Benchmark for trigonal SbI3

Density. Calculations give 4.94 g/cm³ with r2SCAN+D4, 5 g/cm³ with r2SCAN+D3, 5.07 g/cm³ with rev-vdW-DF2, 5.169 g/cm³ with PBE+D3(BJ), 5.01 g/cm³ with r2SCAN+D3(BJ) and 5.07 g/cm³ with r2SCAN+rVV10. Experiment gives 4.92 g/cm³ (rhombohedral, 298 K), 4.94 g/cm³ (trigonal R-3), 4.85 g/cm³ (hexagonal, 297 K) and 4.917 g/cm³ (hexagonal, 290 K).

Lattice constant a. Calculations give 7.283 Å with DFT-LDA, 7.393 Å with PBE+D3, 7.425 Å with GGA-PBEsol, 7.726 Å with r2SCAN0, 7.541 Å with MS2, 7.777 Å with HSE06 hybrid DFT, 7.674 Å with GGA-PBE, 7.446 Å with r2SCAN+D3(BJ), 7.788 Å with vdW-DF2, 7.476 Å with r2SCAN+D4, 7.779 Å with BEEF-vdW, 7.563 Å with r2SCAN meta-GGA, 7.323 Å with revPBE+D3 and 7.833 Å with PBE0. In the lab it is 7.5 Å (DO5), 7.485 Å (trigonal (red), AsI3 type, 298 K, X-ray powder diffraction) and 7.48 Å (BiI3 type).

Highest zone-center phonon (calculated without LO-TO splitting). Calculations give 166 cm⁻¹ with r2SCAN+rVV10 and 165 cm⁻¹ with PBE+D3(BJ). In the lab it is 177 cm⁻¹ (powder, Au mode, dispersed in Nujol, infrared absorption).

Volume. Calculations give 44.35 Å³/atom with r2SCAN meta-GGA, 47.05 Å³/atom with r2SCAN0, 50.36 Å³/atom with PBE0, 40.76 Å³/atom with PET-MAD-S 1.6+D3(BJ) (machine-learned potential), 44.52 Å³/atom with MS2, 41.09 Å³/atom with GGA-PBEsol, 38.92 Å³/atom with DFT-LDA, 41.12 Å³/atom with rev-vdW-DF2, 40.31 Å³/atom with PBE+D3(BJ), 40.48 Å³/atom with vdW-DF3-opt2, 49.27 Å³/atom with GGA-PBE, 40.4 Å³/atom with PBE+D3, 49.26 Å³/atom with HSE06 hybrid DFT and 42.25 Å³/atom with r2SCAN+D4. Measurements give 42.20 Å³/atom (diffraction).

Static dielectric constant. Calculations give 16.7 with r2SCAN and r2SCAN+rVV10, 16.7 with r2SCAN+rVV10 and 16.1 with PBE+D3(BJ). Measurements give 9.1 (293 K, at 375 MHz).

Band gap. Calculations give 2.02 eV with PBEsol+D3, 2.29 eV with r2SCAN meta-GGA, 2.63 eV with TASK, 2.61 eV with HSE06 hybrid DFT, 2.71 eV with GW (G0W0 from PBEsol), 2.16 eV with HSE06 with spin-orbit coupling, on the r2SCAN+rVV10 structure, 2.66 eV with TASK, on the r2SCAN+rVV10 structure, 3.00 eV with G0W0 from r2SCAN, on the r2SCAN+rVV10 structure, 1.98 eV with vdW-DF-cx, 1.91 eV with DFT-LDA, 3.74 eV with PBE0, 2.00 eV with PBE+D3, 2.14 eV with GGA-PBE and 2.74 eV with GW (G0W0 from PBE). In the lab it is 2.1 eV (single crystal, 295 K, optical absorption).